Pb<sub>4</sub>BeS<sub>4</sub>Se (space group No. 8)
functional: DFT-PBEsol
density: 6.912 g/cm³
mean distance to the nearest neighbour: 2.500 Å
lattice constant a: 14.50 Å
lattice constant b: 4.008 Å
lattice constant c: 10.36 Å
β of the conventional cell: 123.5 °

tetragonal CsAuI<sub>3</sub>
functional: DFT-PBE
volume: 44.8 Å³ per atom
experiment: volume 41.49 Å³/atom (297 K, diffraction)

SrMgBr<sub>4</sub> (space group No. 166)
functional: LDA (VWN)
hole mass (harmonic mean over directions): 1.132 m_e

MnP-type NiSi
functional: LDA (VWN)
density of states within about 0.2 eV of the Fermi level: 0.255 states/eV per atom

ZrSSe, 2D sheet
functional: DFT (LDA)
ionization potential: 5.94 eV

In5AlN6 (space group P3m1), -0.75% biaxial strain in the (0001) plane
functional: PET-MAD-S 1.6 (machine-learned potential)
energy relative to the unstrained cell: 1.406 meV/atom
mean in-plane stress, positive in tension: -2.072 GPa

Au<sub>2</sub>Ag<sub>3</sub>In<sub>5</sub>Sn<sub>2</sub> (space group No. 8), under biaxial strain of -1% in the (001) plane
functional: vdW-DF-C09
density of states within about 0.4 eV of the Fermi level: 0.359 states/eV per atom

NbWS<sub>2</sub>Se<sub>2</sub>, 2D sheet, under an in-plane biaxial strain of -1.5%
functional: RPBE
density of states within about 0.2 eV of the Fermi level: 0.584 states/eV per atom

ordered Cd<sub>0.5</sub>Zn<sub>0.5</sub>S<sub>0.75</sub>Se<sub>0.25</sub> (space group No. 6)
functional: HSE06@PBE
computed smallest direct gap: 1.757 eV

La<sub>5</sub>Bi<sub>3</sub> (space group No. 193)
functional: revTPSS
density of states within about 0.4 eV of the Fermi level: 1.004 states/eV per atom

ordered Pb<sub>3</sub>HgS<sub>1.5</sub>Se<sub>2.5</sub> (space group No. 6)
functional: DFT-PBEsol
energy of formation: -0.42 eV per atom

AgCuIn (space group R3m)
functional: DFT (LDA)
computed band gap: 0.00 eV

Sr₂CuTeO₆ (space group I4/m)
functional: DFT-PBEsol
energy of formation: -1.87 eV per atom

Sn<sub>2</sub>Ge<sub>5</sub>Si<sub>5</sub> (space group No. 156), +2% [11-20] uniaxial strain
functional: DFT-PBE
energy relative to the unstrained cell: 3.283 meV/atom
uniaxial stress, positive in tension: 2.155 GPa

ordered Ga<sub>0.25</sub>Al<sub>0.75</sub>N (space group No. 156)
functional: DFT-PBEsol
mean electron mass: 0.27 electron masses

Pb2HfTiO6 (space group R3m), +1.5% biaxial strain in the (11-20) plane
functional: DFT-PBEsol
mean electron mass: 1.04 electron masses

In<sub>2</sub>Ga<sub>3</sub>AlSb<sub>6</sub> (space group No. 156), under biaxial strain of +0.5% in the (0001) plane
functional: DFT-r2SCAN
remark: doubtful: the gap is so narrow that the bands may be crossed or inverted
computed smallest direct gap: 0.041 eV

ordered HfGe<sub>0.5</sub>Si<sub>0.5</sub>O<sub>4</sub> (space group No. 82), external pressure of 3 GPa
functional: MACE-MPA-0 (machine-learned potential)
volume: 10.1 Å³ per atom

zinc-blende InP
functional: GFN1-xTB (tight binding)
remark: without LO-TO splitting
top optical phonon: 333 cm⁻¹
experiment: highest zone-centre phonon 304 cm⁻¹ (at room temperature, by Raman scattering, on a single crystal)

delta′-Ti<sub>2</sub>N, under biaxial strain of -0.75% in the (001) plane
functional: AM05
volume: 12.2 Å³ per atom
experiment: unstrained Ti2N (I41/amd): volume 12.58 Å³/atom (diffraction)

NbV<sub>3</sub>O<sub>8</sub> (space group No. 8), (010)-layered antiferromagnetic order
functional: DFT-r2SCAN
computed band gap: 0.00 eV

cubic PbTiO<sub>3</sub> (space group No. 221)
functional: rev-vdW-DF2
remark: doubtful
mean electron mass: 0.65 electron masses

Sb2WSe6 (space group Aea2)
functional: DFT-PBEsol
density: 6.311 g/cm³
mean distance to the nearest neighbour: 2.484 Å
lattice constant a: 7.257 Å
lattice constant b: 18.93 Å
lattice constant c: 6.905 Å
mean distance from the Se site to its first shell of neighbours: 2.629 Å

HfSiO4 (space group Pmc21)
functional: DFT-PBE
volume: 20.3 Å³ per atom
experiment: HfSiO4 (I41/amd): volume 10.73 Å³/atom (diffraction)